## Mg2MnIBr5 (Cm)
LDA results
largest atomic spin magnetic moment: 4.249 μ_B

## FeCoNi, thin film exposing the (001) face, about 11 Å thick (on the ordered crystal's own axes)
HISS results
largest atomic spin magnetic moment: 3.288 μ_B

## Na2CrF4(010) (P2_1/c), 14.0 Å film
vdW-DF-C09 results
largest atomic spin magnetic moment: 3.679 μ_B

## CdI2-type vanadium(II) bromide (P-3m1)
HSE06+D3 results
remark: not the ground state
largest atomic spin magnetic moment: 2.696 μ_B

## vanadium(III) oxyfluoride(001) (P4_12_12), 4.6 Å film
HSE12 results
largest atomic spin magnetic moment: 1.654 μ_B

## scheelite-type ErCrO4
HSE06 results
largest atomic spin magnetic moment: 2.987 μ_B

## SbVO4 (I4_1md)
r2SCAN results
largest atomic spin magnetic moment: 1.620 μ_B

## Mo3VS6Se2 (P-6m2)
TM results
remark: doubtful: the moment doesn't fit the electron count, so bands are partly filled on this k-mesh
largest atomic spin magnetic moment: 0.862 μ_B

## cesium tetrachloroferrate(III) (Pnma)
WC results
largest atomic spin magnetic moment: 3.669 μ_B

## SiO2 (P1), Nb substituting for Si (site 2 of 4), 25% Nb
r2SCAN results
remark: doubtful: differences from other cells or methods may come from unequal k-meshes, smearings or other settings
largest atomic spin magnetic moment: 0.670 μ_B

## Ba2LaRuO6 (P-1)
r2SCAN+rVV10 results
remark: not the ground state
largest atomic spin magnetic moment: 1.812 μ_B
experimental value: ordered moment = 1.96 μB (powder, for Ru, neutron diffraction)

## Ra2LaOsO6 (Fm-3m)
GAM results
remark: not the ground state
largest atomic spin magnetic moment: 2.038 μ_B

## Ag5Bi2O6 (P-31m), manganese on the silver site (3-fold site), 1 in 15
r2SCAN results
remark: doubtful: two programs disagree under PBEsol
largest atomic spin magnetic moment: 2.371 μ_B

## Co3C2Se2O10 (C2/m)
PBEsol results
remark: doubtful: the moment doesn't fit the electron count, so bands are partly filled on this k-mesh
largest atomic spin magnetic moment: 2.425 μ_B

## VTiTaO6 (P42nm)
PBEsol results
largest atomic spin magnetic moment: 1.360 μ_B

## BaWN3 (P1), neutral vacant barium site (site 1 of 2), 30-atom cell
r2SCAN results
remark: doubtful
largest atomic spin magnetic moment: 0.222 μ_B

## Y2Sc5AlN8 (C2/m), carbon on the nitrogen site (next to 4 Sc and 2 Y), 1 in 16
r2SCAN results
remark: doubtful
largest atomic spin magnetic moment: 0.541 μ_B

## CrAlSe3 (Cmc21), sheet, 2 layers
MVS results
largest atomic spin magnetic moment: 3.248 μ_B

## Cs4IrO4(010) (C2/m), 10.0 Å film
PBEsol results
largest atomic spin magnetic moment: 1.030 μ_B

## Cs2ReFBr5(100) (I4mm), 14.9 Å film
r2SCAN+D3(BJ) results
remark: not the ground state
largest atomic spin magnetic moment: 1.619 μ_B

## Mg4VO5 (I4/m), (001) surface, 4.2 Å film
N12-SX results
remark: not the ground state
largest atomic spin magnetic moment: 2.618 μ_B

## TaIrCoAl (R3m)
PBEsol results
largest atomic spin magnetic moment: 1.285 μ_B

## nickel germanate (Fd-3m)
r2SCAN results
largest atomic spin magnetic moment: 1.677 μ_B
experimental value: ordered moment = 2.2 μB (spinel, for Ni, neutron diffraction)

## CsVSSe2 (P-1)
HSE12 results
largest atomic spin magnetic moment: 1.218 μ_B